[DFT-PBE] As7 Ca2 Mn3 Ni9 (P-6, no. 174): V/N = 14 Å³ per atom
[PET-OMat-S (machine-learned potential)] rocksalt ZnTe (Fm-3m, no. 225): V/N = 24 Å³ per atom [experiment: ZnTe (F-43m): volume = 28.08 Å³/atom (diffraction)]
[SevenNet-0 (machine-learned potential)] ε-FeSi (P213): V/N = 11 Å³ per atom
[DFT-PBEsol] In2Ga3AlSb6 (Pmm2), -2.4% biaxial strain in the (100) plane: V/N = 30 Å³ per atom
[vdW-DF-cx] Ni2 Si2 Y1 (I4/mmm, no. 139): V/N = 15 Å³ per atom [experiment: volume = 14.97 Å³/atom (diffraction)]
[RPBE+D3] MgHgI4 (P-4m2): V/N = 42 Å³ per atom
[rev-vdW-DF2] Ge2SbGaTe5 (P3m1), -2.4% biaxial strain in the (0001) plane: V/N = 28 Å³ per atom
[MACE-MPA-0 (machine-learned potential)] Co1 Mn1 Ni1 (P3m1, no. 156), -3% biaxial strain in the (0001) plane: V/N = 10 Å³ per atom